Computed values

DFT-r2SCAN predicts that ordered Al₀.₄Sc₀.₆N [C2/m] has a lowest optical phonon at the zone centre (negative if imaginary) of 141.9 cm⁻¹.
DFT-PBEsol gives akimotoite (MgSiO3) [R-3] a lowest optical phonon at the zone centre (negative if imaginary) of 279.4 cm⁻¹.
DFT-PBEsol predicts that Ag2Al2S3Se [C2] has a lowest optical phonon at the zone centre (negative if imaginary) of 26.59 cm⁻¹, a mean electronic relative permittivity of 6.443 and a long-wavelength refractive index (mean over directions) of 2.538.
DFT-r2SCAN gives hcp Al [P63/mmc] a lowest optical phonon at the zone centre (negative if imaginary) of 162.7 cm⁻¹.
DFT (LDA) predicts that LiYSSe [R3m] has a lowest optical phonon at the zone centre (negative if imaginary) of 139.4 cm⁻¹, a mean electronic relative permittivity of 6.973, a long-wavelength refractive index (mean over directions) of 2.641 and a birefringence (extraordinary less ordinary index) of -0.241.
DFT-PBEsol gives Ba₃NF₃ [Pm3̄m] (remark: doubtful: two programs disagree under PBEsol) a lowest optical phonon at the zone centre (negative if imaginary) of -195.5 cm⁻¹.
DFT-PBEsol gives ZnNi₂Sc₃ [P4/mmm] (+1.2% biaxial strain in the (100) plane) a lowest optical phonon at the zone centre (negative if imaginary) of 92.67 cm⁻¹.
MACE-MPA-0 (machine-learned potential) gives MoW₄Nb [C2/m] (+3% uniaxial strain along [010], other dimensions held) a lowest optical phonon at the zone centre (negative if imaginary) of 139.7 cm⁻¹.
DFT-HSE06 gives PdCu₂Cr [P4/mmm] a lowest optical phonon at the zone centre (negative if imaginary) of 143.1 cm⁻¹.
PET-MAD-S 1.6 (machine-learned potential) predicts that GaIn₅Sb₆ [P3m1] has a lowest optical phonon at the zone centre (negative if imaginary) of 22.37 cm⁻¹, a mean lattice thermal conductivity at 300 K of 9.649 W/(m K), a lattice thermal conductivity across the c axis at 300 K of 10.13 W/(m K), a lattice thermal conductivity along the c axis at 300 K of 8.691 W/(m K) and a mean lattice thermal conductivity at 300 K with a single isotope of each element of 9.710 W/(m K).
DFT-r2SCAN gives AuFeF₆ [R3̄] (+1.6% biaxial strain in the (10-10) plane) a lowest optical phonon at the zone centre (negative if imaginary) of 105.8 cm⁻¹.
GFN1-xTB (tight binding) predicts that GeSi₅C₅Sn [P3m1] (+1.6% biaxial strain in the (0001) plane) has a lowest optical phonon at the zone centre (negative if imaginary) of 68.24 cm⁻¹.
PET-OMat-S (machine-learned potential) predicts that Cu3Zn2Al [Cmmm] has a lowest optical phonon at the zone centre (negative if imaginary) of 23.98 cm⁻¹.
DFT-r2SCAN predicts that ordered Sn₀.₁₂₅Ge₀.₁₂₅Si₀.₇₅ [P4̄2m] (+1.2% biaxial strain in the (001) plane) has a lowest optical phonon at the zone centre (negative if imaginary) of 92.50 cm⁻¹.
DFT-PBEsol predicts that beta-germanium nitride (at 10 GPa) has a lowest optical phonon at the zone centre (negative if imaginary) of 91.44 cm⁻¹, a mean electronic relative permittivity of 4.996, a long-wavelength refractive index (mean over directions) of 2.235 and a birefringence (extraordinary less ordinary index) of 0.029. When Ge3N4 (Fd-3m) at ambient pressure is measured, the refractive index is 2.4 (Brillouin scattering combined with laser ultrasonics).
SevenNet-l3i5 (machine-learned potential) gives Mg3W2N6 [I4/mmm] a lowest optical phonon at the zone centre (negative if imaginary) of -171.2 cm⁻¹.
DFT-r2SCAN gives PbBi2HfO6 [R3] a lowest optical phonon at the zone centre (negative if imaginary) of 68.31 cm⁻¹.
HISS predicts that L12 Rh₃V (-1.2% uniaxial strain along [001]) has a lowest optical phonon at the zone centre (negative if imaginary) of 136.7 cm⁻¹.
PET-OMat-S (machine-learned potential) predicts that Al₃BP₃Sb [Pmm2] has a lowest optical phonon at the zone centre (negative if imaginary) of 43.30 cm⁻¹.
DFT-PBEsol gives GaAl₂N₃ [R3] a lowest optical phonon at the zone centre (negative if imaginary) of 178.5 cm⁻¹, a mean electronic relative permittivity of 4.961, a long-wavelength refractive index (mean over directions) of 2.227 and a birefringence (extraordinary less ordinary index) of 0.043. Experimentally, GaAl2N3 (alloy, P63mc) has a refractive index of 2.174 (film, in the basal plane, prism coupling at 632.8 nm).
DFT-HSE06 predicts that lead aluminate [P6₃22] has a lowest optical phonon at the zone centre (negative if imaginary) of -136.0 cm⁻¹.
DFT-PBEsol predicts that magnesium orthovanadate [Cmce] (+0.5% biaxial strain in the (100) plane) has a lowest optical phonon at the zone centre (negative if imaginary) of 136.8 cm⁻¹, a mean electronic relative permittivity of 3.791 and a long-wavelength refractive index (mean over directions) of 1.947.
r²SCAN+D3(BJ) gives PtS2 [P63mc] a lowest optical phonon at the zone centre (negative if imaginary) of 28.45 cm⁻¹, a mean lattice thermal conductivity at 300 K of 97.54 W/(m K), a lattice thermal conductivity across the c axis at 300 K of 144.6 W/(m K) and a mean lattice thermal conductivity at 300 K with a single isotope of each element of 102.5 W/(m K). As measured, PtS2 (P-3m1) has a thermal conductivity of 85.6 W/(m K) (film, 4 nm, in the basal plane, 295 K, optothermal Raman).
DFT-HSE06 gives BaZn2PtAu [I4mm] a lowest optical phonon at the zone centre (negative if imaginary) of 57.04 cm⁻¹.